Computed values

Compound, Symmetry, System, observed, Method, Remark, Heat of formation [eV atom⁻¹]
LaIr3GeSi, P6/mmm, -, -, PBEsol, -, -0.8
HfZrTiO6, P3m1, -, -, PBEsol, -, -3.3
MnRuPtNi9, P4mm, -, -, MACE-MPA-0 (machine-learned potential), -, 0.0
Au3IKN, P3m1, -, -, PBEsol, -, 0.1
NbZrMo2Si8, Amm2, -, -, PW91, doubtful: it includes the strain energy of another functional's geometry, -0.3
Al3As2P, Cmc2_1, -, -, rSCAN, -, -0.7
AgPb2, P6/mmm, -, -, PBEsol, -, 0.3
InGa3Te4, P3m1, -, -, r2SCAN, doubtful: it includes the strain energy of another functional's geometry, -0.4
NbS8VW2, Pmm2, -, -, PBE, doubtful: it includes the strain energy of another functional's geometry, -0.9
L12 LaPd3, Pm-3m, -, -, MACE-MPA-0 (machine-learned potential), -, -0.8
Ge3Ni4Pt, Pm, -, -, LAK, doubtful: it includes the strain energy of another functional's geometry, -0.1
Ga4Se3S, P3m1, -, -, PBE+D3(BJ), -, -0.6
ordered In0.5Ga0.5, Pm-3m, -, -, revPBE, -, 0.0
ordered TaGa0.5Al0.5, Pmmm, -, -, PBEsol, -, -0.2
Ag2Ni, Immm, -, -, PBE, doubtful: it includes the strain energy of another functional's geometry, 0.2
CoNi2Ru3Si3, I-4m2, -, -, PET-OMat-S (machine-learned potential), -, 0.0
Cr3Se4, -, sheet, -, PET-OMat-S (machine-learned potential), -, -0.4
AgCo, P-6m2, -, -, MACE-MPA-0 (machine-learned potential), -, 0.5
ordered Ba0.5Sr0.5Si2, P2/m, -, -, LDA, doubtful: it includes the strain energy of another functional's geometry, -0.4
monoclinic Cu2GeS3, Cc, -, "formation enthalpy = -213.7 kJ/mol (298 K, EMF)", PBE, -, -0.3
HgK4P2, R-3m, -, -, PET-OMAD-S (machine-learned potential), -, -0.4
Se4VZr, Pc, -, -, LAK, doubtful: it includes the strain energy of another functional's geometry, -0.9
KO6Ti2Y, Amm2, -, -, LDA, doubtful: it includes the strain energy of another functional's geometry, -3.4
L10 iron platinum, P4/mmm, -, formation enthalpy = -45.9 kJ/mol (give or take 0.02), PW91, doubtful: it includes the strain energy of another functional's geometry, -0.2